Simulation summary

formula  symmetry  case  method  remark  result  measured
C5H8N4O4  Cc  at 6 GPa  r2SCAN+D3(BJ)  -  lattice constant a 15.69 Å; lattice constant b 4.576 Å; lattice constant c 9.293 Å; density 1.965 g/cm³; mean distance to the nearest neighbour 1.116 Å; shortest distance from N to its first shell of neighbours 1.009 Å  C5H8N4O4 (Cc): a = 16.047, b = 5.028, c = 10.388 Å (single crystal, 100 K, single-crystal X-ray diffraction, on the paper's own axes)
Co₃Ge₂S₂  R-3m  applied [0001]–[1-100] shear of +6.75%  HSE06  -  net magnetic moment 0.14 μB per atom  -
CsTlMnCl₄Br₂  I-4m2  -  PET-OMat-S (machine-learned potential)  -  formation energy -1.32 eV per atom  -
Sr₃Mg₂Ag₂Sb₄  P-3m1  -  PBEsol  -  formation energy -0.76 eV per atom  -
ScAuTe₂  R-3m  -  vdW-DF  -  theoretical band gap 0.00 eV  -
alpha-PbO2-type magnesium dihydride  -  -  PBEsol  -  volume 9.8 Å³ per atom  MgH2 (P42/mnm): volume 10.27 Å³/atom (diffraction)
Au2AgSn4  R-3m  -  PBEsol  without LO-TO splitting  highest zone-center phonon frequency 163 cm⁻¹  -
pearl ash  P2₁/m  -  r²SCAN  -  formation energy -1.87 eV per atom  K2CO3 (P21/c): formation enthalpy -1151 kJ/mol, or -1.9882 eV/atom (298 K)
Mg2NiGaO6  R3  -1% biaxial strain in the (0001) plane  PBEsol  -  volume 9.5 Å³ per atom  -
In₄N₂AsSb  Pmm2  -  PBEsol  without LO-TO splitting  highest zone-center phonon frequency 420 cm⁻¹  -
BiSbTe₃  -  2D slab  PBEsol  -  hole mass (harmonic mean over directions) 0.462 m_e  -
Ga₂AsPO₆  R3m  -  r²SCAN  -  volume 12.5 Å³ per atom  -
Sc4PAsSb2  P2/m  -  PBEsol  -  formation energy -1.21 eV per atom  -
Sc3Hf2TaRu6  Cmmm  -  SevenNet-l3i5 (machine-learned potential)  -  volume 16.5 Å³ per atom  -
Pd₂Au₂Al  I4/mmm  -  HSE06  doubtful: it includes the strain energy of another functional's geometry  formation energy -0.60 eV per atom  -
Ca₂Fe₂N₃  C2/m  ε_[010] = -2.4%, uniaxial  PBEsol+DMFT  -  largest lasting moment of a d shell in the paramagnet 1.025 μB; largest instantaneous moment of a d shell 2.171 μB; mass enhancement of the quasiparticles 2.128  -